DFT results

Hf$_{3}$O$_{8}$Sn (P3m1) (-3% biaxial strain in the (10-10) plane) was studied in MACE-MPA-0+D3(BJ) (machine-learned potential), where its strain energy E$_{s}$ equals 0.880 meV per atom and its average in-plane stress (tensile positive) equals -0.961 GPa. Within PBEsol, Co$_{3}$Ni$_{3}$Pt (R3m) (+2% uniaxial strain along [0001]) is found to have a DOS near E$_{F}$ (about ±0.2 eV) of 1.275 states/eV per atom, a spin polarisation near the Fermi level of -73.16 %, a largest local magnetic moment (spin contribution) of 1.708 μB, a strain energy E$_{s}$ of 4.806 meV per atom and a uniaxial stress (tension positive) of 6.934 GPa. Within PET-OMat-S (machine-learned potential), Pb2TiRuO6 (P4/mmm) is found to have a single-crystal elastic constant C44 of 68.06 GPa. Within PET-OMAD-S (machine-learned potential), F$_{3}$LiNa$_{2}$ (P$\bar{3}$m1) is found to have a lowest zone-centre optic mode frequency (negative when imaginary) of 126.7 1/cm. Experiment gives Li3Sb (P63/mmc) a volume of 19.88 Å³/atom (diffraction). Within PBEsol, hexagonal Li$_{3}$Sb is found to have an atomic volume of 19.3 Å^3/atom. Within PBEsol, Bi$_{2}$FeO$_{6}$Ru (C2/m) (at 4.5 GPa) is found to have a magnetic moment per atom of 0.39 μ_B/atom. ordered CuGa$_{0.5}$In$_{0.5}$S$_{2}$ (I$\bar{4}$) was studied in PBE, where its mass per unit volume equals 4.454 g/cm³, its mean nearest-neighbour distance equals 2.345 Å, its cell parameter a equals 5.471 Å, its c-axis lattice parameter equals 10.96 Å and its mean In-site bond distance (CN = 4) equals 2.506 Å. Al$_{5}$As$_{3}$GaP$_{3}$ (P3m1) was studied in PBEsol+D3(BJ), where its conduction-band effective mass equals 0.33 m_0. Cu$_{2}$GaO$_{8}$Sc$_{3}$ (R$\bar{3}$m) (+3% biaxial strain in the (11-20) plane, other dimensions held) was studied in r2SCAN, where its largest local magnetic moment (spin contribution) equals 0.680 μB, its strain energy E$_{s}$ equals 22.43 meV per atom and its average in-plane stress (tensile positive) equals 3.313 GPa. AlO$_{3}$Sb (P4mm) was studied in rev-vdW-DF2, where its cell parameter a equals 3.590 Å, its c-axis lattice parameter equals 4.476 Å, its mass per unit volume equals 5.663 g/cm³, its mean nearest-neighbour distance equals 1.912 Å, its shortest bond length from O to its first coordination sphere equals 1.767 Å and its distance from oxygen to the furthest atom in its first coordination sphere equals 1.886 Å. ordered Ge$_{0.25}$Si$_{0.75}$ (P$\bar{4}$m2) was studied in PET-OMAD-S (machine-learned potential), where its lowest zone-centre optic mode frequency (negative when imaginary) equals 114.1 1/cm. When unstrained TiO2 (anatase, I41/amd) is measured, the static permittivity is 31 (average over directions). Within PBEsol+D3(BJ), anatase TiO2 (I41/amd) (+2% biaxial strain in the (001) plane) is found to have a static k value of 78.6. Ge3Si (P-4m2) (-1.5% uniaxial strain along [100]) was studied in GFN1-xTB (tight binding), where its lowest zone-centre optic mode frequency (negative when imaginary) equals 68.77 1/cm. ordered Mg$_{0.5}$Zn$_{1.5}$SnSe$_{3}$ (P31m) was studied in PBE (remark: doubtful: it includes the strain energy of another functional's geometry), where its formation energy per atom equals -0.54 eV/atom. Within r2SCAN, Ge$_{3}$PdRu$_{3}$Si (Pm) (remark: doubtful: it includes the strain energy of another functional's geometry) is found to have a formation energy per atom of -0.37 eV/atom. MgZnO2 (Pmc21) (+3% uniaxial strain along [100]) was studied in r2SCAN (remark: without LO-TO splitting), where its highest phonon wavenumber at q = 0 (without LO–TO splitting) equals 553 1/cm. Within PBE, Co$_{5}$Cu (P$\bar{6}$m2) (-1.5% biaxial strain in the (0001) plane) is found to have a DOS near E$_{F}$ (about ±0.2 eV) of 0.880 states/eV per atom, a spin polarisation near the Fermi level of -63.65 %, a largest local magnetic moment (spin contribution) of 1.598 μB, a strain energy E$_{s}$ of 7.090 meV per atom and an average in-plane stress (tensile positive) of -7.007 GPa. Fe2Co3Ag3 (P4mm) was studied in PET-OMat-S (machine-learned potential), where its formation energy per atom equals 0.23 eV/atom. Within PBEsol, a sheet of CuI is found to have a cell parameter a of 4.083 Å, a mean nearest-neighbour distance of 2.579 Å and a thickness excluding van der Waals radii of 3.809 Å. SiGe (P63/mmc) (+2.4% uniaxial strain along [11-20], other dimensions held) was studied in PET-OMat-S (machine-learned potential), where its lowest zone-centre optic mode frequency (negative when imaginary) equals 64.22 1/cm. Within PBE+D3(BJ), AlInTe$_{3}$ (Cm) (remark: without LO-TO splitting) is found to have a highest phonon wavenumber at q = 0 (without LO–TO splitting) of 296 1/cm. Within PBE+D3(BJ), CdCl$_{2}$ (R$\bar{3}$m) (+3% biaxial strain in the (0001) plane, other dimensions held) is found to have a conduction-band effective mass of 0.39 m_0. Ho$_{3}$Ni$_{3}$Sb$_{4}$ (I$\bar{4}$3d) was studied in PBE, where its formation energy per atom equals -0.79 eV/atom. Measurements on NNaO3 (R-3c) find a highest zone-centre phonon of 1384 cm⁻¹ (powder, film, micro-Raman). Within MACE-MPA-0 (machine-learned potential), nitratine (NNaO$_{3}$) (R$\bar{3}$c) (remark: without LO-TO splitting) is found to have a highest phonon wavenumber at q = 0 (without LO–TO splitting) of 1352 1/cm. Within vdW-DF2, ordered W$_{0.5}$Mo$_{0.5}$O$_{3}$ (Amm2) (at 1.5 GPa) is found to have a conduction-band effective mass of 0.45 m_0. ordered Cd$_{0.4}$Zn$_{0.6}$S$_{0.8}$Se$_{0.2}$ (R3m) was studied in PBEsol, where its atomic volume equals 22.0 Å^3/atom. GeP$_{4}$Si$_{2}$ (P2$_{1}$/m) was studied in PBE, where its mass per unit volume equals 2.660 g/cm³, its mean nearest-neighbour distance equals 2.272 Å, its cell parameter a equals 9.788 Å, its b-axis lattice constant equals 3.727 Å, its c-axis lattice parameter equals 9.931 Å and its interaxial angle β in the conventional cell equals 119.5 degrees. Within PBEsol, ordered Mg$_{0.5}$Cd$_{0.5}$Se (R3m) (+1% biaxial strain in the (10-10) plane, other dimensions held) is found to have a calculated E$_{g}$ of 1.31 eV. In experiments on FeNi (alloy, Fm-3m), the ordered moment is 2.6 μB (for Fe, neutron diffuse scattering). Within PBEsol, FeNi (R$\bar{3}$m) is found to have a DOS near E$_{F}$ (about ±0.2 eV) of 0.887 states/eV per atom, an average band velocity magnitude at E$_{F}$ of 3.515 10⁵ m/s, a spin polarisation near the Fermi level of -48.89 % and a largest local magnetic moment (spin contribution) of 2.433 μB. Experiment gives InN (wurtzite, P63mc) a bulk modulus of 140 GPa (300 K, adiabatic, derived from measured elastic constants). Within PBE+SOC, InN (F-43m) is found to have a B$_{0}$ of 111 GPa. ordered AlP$_{0.5}$As$_{0.5}$ (R3m) (+3% uniaxial strain along [0001]) was studied in PBE, where its average lateral strain equals -0.549 %. HfO$_{6}$RuSr$_{2}$ (P4/mmm) (-3% biaxial strain in the (110) plane) was studied in PBE, where its relative change in the (110) interplanar spacing equals 1.674 %.